First-principles data

According to DD-RSH-CAM, a Sr_K center in CdKN3O6 (R3) (on 1 of 4 sublattice sites) has a calculated widest gap near the Fermi level of 4.442 eV, a calculated gap between filled and empty levels of 1.514 eV, a net spin moment of the cell of 1 μB and a largest spin moment on one atom of 0.135 μB.
At the hybrid DFT (HSE06) level, Cd6STe5 (C222) shows a calculated widest gap near the Fermi level of 1.503 eV and a calculated gap between filled and empty levels of 1.503 eV.
According to DD-r2SCANH, a neutral V_F center (2-fold site) in CCsF3O (P2_1/c) (supercell size: 24 atoms) has a calculated widest gap near the Fermi level of 7.293 eV, a calculated gap between filled and empty levels of 7.293 eV, a net spin moment of the cell of 1 μB and a largest spin moment on one atom of 0.364 μB.
According to DFT (LDA), a neutral V_Al center (next to 2 As and 2 P) in Al2As3Ga2P (Cm) (supercell size: 32 atoms) has a calculated widest gap near the Fermi level of 1.018 eV and a calculated gap between filled and empty levels of 0.000 eV.
In the lab, Al2BaO4 (P63) shows an optical gap of 6.5 eV (roughly, at 10 K, by ultraviolet excitation spectroscopy, on a powder). According to DD-PBE0, Al2BaO4 (Ama2) has a calculated widest gap near the Fermi level of 7.022 eV and a calculated gap between filled and empty levels of 7.022 eV.
According to hybrid DFT (HSE06), Ag2KRb3Sb2 (Pm) has a calculated widest gap near the Fermi level of 1.690 eV and a calculated gap between filled and empty levels of 1.690 eV.
As measured, undoped BeO (wurtzite, P63mc) has a band gap of 10.6 eV. According to DD-RSH-CAM, a S_O center in zinc blende BeO (on 1 of 27 sublattice sites) has a calculated widest gap near the Fermi level of 9.025 eV and a calculated gap between filled and empty levels of 9.025 eV.
At the rVV10 level, a neutral Li_i center in CrPSe4 (P-1) (supercell size: 36 atoms) (remark: doubtful: the moment doesn't fit the electron count, so bands are partly filled on this k-mesh) shows a calculated widest gap near the Fermi level of 0.339 eV and a calculated gap between filled and empty levels of 0.000 eV.
According to hybrid DFT (HSE06), a Bi_S center in a sheet of Hf2S2Se4Ti (on 1 of 6 sublattice sites) (remark: doubtful) has a calculated widest gap near the Fermi level of 0.345 eV and a calculated gap between filled and empty levels of 0.000 eV.
As measured, undoped As2CdGe (chalcopyrite, I-42d) has a band gap of 0.55 eV. According to hybrid DFT (HSE06), a Zn_Cd center in chalcopyrite As2CdGe (I-42d) (on 1 of 10 sublattice sites) has a calculated widest gap near the Fermi level of 0.480 eV and a calculated gap between filled and empty levels of 0.480 eV.
At the r2SCAN50 level, AsGa6N2P3 (P3m1) (remark: doubtful: the k-mesh, or the interpolation on it, may be too coarse) shows a calculated widest gap near the Fermi level of 1.484 eV and a calculated gap between filled and empty levels of 1.484 eV.
In the lab, Cu2MgS4Si (Pmn21) shows an optical gap of 3.2 eV (at an unstated temperature, by diffuse reflectance). At the optB88-vdW level, Cu2MgS4Si (Pmn2_1) shows a calculated widest gap near the Fermi level of 2.056 eV and a calculated gap between filled and empty levels of 2.056 eV.
At the DFT (r2SCAN) level, a Se_Hg center in Cu2HgS4Si (Pmn2_1) (on 1 of 4 sublattice sites) shows a calculated widest gap near the Fermi level of 0.642 eV and a calculated gap between filled and empty levels of 0.000 eV.
According to B3PW91, a neutral Ca interstitial in CaGeO3 (C2/c) (40-atom cell) has a calculated widest gap near the Fermi level of 4.212 eV and a calculated gap between filled and empty levels of 4.212 eV.
According to SCAN0, Al3GaP2Sb2 (Amm2) has a calculated widest gap near the Fermi level of 1.828 eV and a calculated gap between filled and empty levels of 1.828 eV.
Experiment gives MnO6Sb2 (P321) a band gap of 1.78 eV (nanostructure, photoacoustic spectroscopy). According to AM05+U, MnO6Sb2 (P-31m) has a calculated widest gap near the Fermi level of 1.300 eV and a calculated gap between filled and empty levels of 1.300 eV.
Measurements on CuInSe2 (I-42d) find a band gap of 1.0 eV (chalcopyrite, direct). According to hybrid DFT (HSE06), chalcopyrite CuInSe2 (I-42d) has a calculated widest gap near the Fermi level of 0.768 eV and a calculated gap between filled and empty levels of 0.768 eV.
At the DFT-PBEsol level, S3SeZn4 (Cm) shows a calculated widest gap near the Fermi level of 1.699 eV and a calculated gap between filled and empty levels of 1.699 eV.
In the lab, undoped Ta2O5 (phase not stated) shows a band gap of 4.0 eV (approximate). According to hybrid DFT (HSE06), Sc substituting for Ta in Ta2O5 (Cmmm) (1 in 12) (remark: doubtful: the moment doesn't fit the electron count, so bands are partly filled on this k-mesh) has a calculated widest gap near the Fermi level of 2.511 eV, a calculated gap between filled and empty levels of 0.000 eV, a net spin moment of the cell of 1.25 μB and a largest spin moment on one atom of 0.552 μB.
At the HSE06+D3(BJ) level, TiSn2PtS8 (P-3m1) shows a calculated widest gap near the Fermi level of 0.957 eV and a calculated gap between filled and empty levels of 0.957 eV.
According to LC-ωPBE+SOC, a P_Sb center (next to 4 In) in AlAs2In3Sb2 (Pmm2) (on 1 of 8 sublattice sites) has a calculated widest gap near the Fermi level of 4.893 eV and a calculated gap between filled and empty levels of 4.893 eV.
According to hybrid DFT (HSE06), In2Ga2Al3P7 (R3m) has a calculated widest gap near the Fermi level of 1.790 eV and a calculated gap between filled and empty levels of 1.790 eV.
According to hybrid DFT (HSE06), a Te_Sb center (site 2 of 5) in BeSb2 (C2/c) (on 1 of 32 sublattice sites) has a calculated widest gap near the Fermi level of 0.398 eV and a calculated gap between filled and empty levels of 0.000 eV.
At the hybrid DFT (HSE06) level, a neutral V_Si center (site 2 of 2) in GeO8Si2Sn (P2) (supercell size: 24 atoms) shows a calculated widest gap near the Fermi level of 2.385 eV, a calculated gap between filled and empty levels of 2.026 eV, a net spin moment of the cell of 4 μB and a largest spin moment on one atom of 0.734 μB.